Computed values

AM05 predicts that TaCo2Al in P4/mmm (on the lattice of TaRu2Al) has a magnetic moment per atom of 0.45 μ_B/atom. Experimentally, unstrained TaCo2Al (Fm-3m) has a saturation moment per atom of 0.375 μB. DFT (LDA) predicts that half-Heusler VFeSb (at the lattice parameters of NbFeSb) has a magnetic moment per atom of 0.00 μ_B/atom. DFT-PBEsol gives CoNiAl2 in P4/mmm a magnetic moment per atom of 0.06 μ_B/atom. revPBE gives VH2 in Fm-3m (at the lattice parameters of NbH2) a magnetic moment per atom of 0.00 μ_B/atom. DFT-PBE gives PtRuAgAl in I-4m2 (on the lattice of TiRuAgAl) (remark: doubtful) a magnetic moment per atom of 0.20 μ_B/atom. DFT-PBEsol predicts that NiCu in P4/mmm (on the lattice of IrCu) has a magnetic moment per atom of 0.17 μ_B/atom. AM05 predicts that Ru3Mo in P4/mmm (on the lattice of W3Mo) has a magnetic moment per atom of 0.00 μ_B/atom. DFT-PBE predicts that NiCu2In in F-43m (at the lattice parameters of NiCu2Al) has a magnetic moment per atom of 0.00 μ_B/atom. DFT-PBE gives NiCu3 in Pm-3m (on the lattice of PtCu3) a magnetic moment per atom of 0.00 μ_B/atom. DFT-r2SCAN predicts that CoCuAl2 in Fm-3m (on the lattice of RhCuAl2) has a magnetic moment per atom of 0.23 μ_B/atom. DFT-PBEsol gives TiF2 in Fm-3m a magnetic moment per atom of 0.67 μ_B/atom. DFT-r2SCAN gives Fe3Ag in Pm-3m a magnetic moment per atom of 2.09 μ_B/atom. DFT-HSE06 gives perovskite KVF3 in Pm-3m (remark: not the ground state) a magnetic moment per atom of 0.60 μ_B/atom. DFT-r2SCAN predicts that IrAu in P-6m2 has a magnetic moment per atom of 0.29 μ_B/atom. DFT (LDA) predicts that Mg2FeBr6 in Fm-3m has a magnetic moment per atom of 0.43 μ_B/atom. DFT (LDA) predicts that MgNiSb in F-43m (on the lattice of MgPdSb) has a magnetic moment per atom of 0.00 μ_B/atom. DFT-PBEsol predicts that TiCu in P4/mmm (at the lattice parameters of TiAl) (remark: doubtful) has a magnetic moment per atom of 0.15 μ_B/atom. DFT-r2SCAN predicts that NiAg in I41/amd has a magnetic moment per atom of 0.27 μ_B/atom. DFT-PBE predicts that FeSb in P6_3/mmc (remark: not the ground state) has a magnetic moment per atom of 0.66 μ_B/atom. DFT-r2SCAN gives RuCoSi in F-43m a magnetic moment per atom of 0.77 μ_B/atom. DFT-r2SCAN gives NiAs in P63/mmc (on the lattice of NiSb) a magnetic moment per atom of 0.04 μ_B/atom. DFT-PBEsol predicts that TiRuCN in P4/mmm (at the lattice parameters of TiHfCN) has a magnetic moment per atom of 0.26 μ_B/atom. MS2 gives TiNiGe in F-43m (at the lattice parameters of TiNiSb) a magnetic moment per atom of 0.00 μ_B/atom. DFT-r2SCAN predicts that NiGa in Pm-3m (at the lattice parameters of RuGa) has a magnetic moment per atom of 0.00 μ_B/atom. vdW-DF-C09 gives Ru3Al in Fm-3m (at the lattice parameters of Cu3Al) a magnetic moment per atom of 0.00 μ_B/atom. DFT-PBEsol predicts that Ru2Si in P-62m (on the lattice of Pd2Si) has a magnetic moment per atom of 0.15 μ_B/atom. DFT-PBE gives RhPtCu2 in P4/mmm a magnetic moment per atom of 0.29 μ_B/atom. DFT-PBEsol predicts that VZrCSi in P4/mmm (at the lattice parameters of HfZrCSi) has a magnetic moment per atom of 0.00 μ_B/atom. LDA (VWN) gives CuNi2Si in Fm-3m (at the lattice parameters of LiNi2Si) a magnetic moment per atom of 0.00 μ_B/atom. PW91 gives ZrVGe2 in P4/mmm a magnetic moment per atom of 0.17 μ_B/atom. MS2 predicts that MoAg2 in Immm has a magnetic moment per atom of 0.24 μ_B/atom. DFT-PBEsol predicts that Ru2Ge3 in I4/mmm has a magnetic moment per atom of 0.17 μ_B/atom.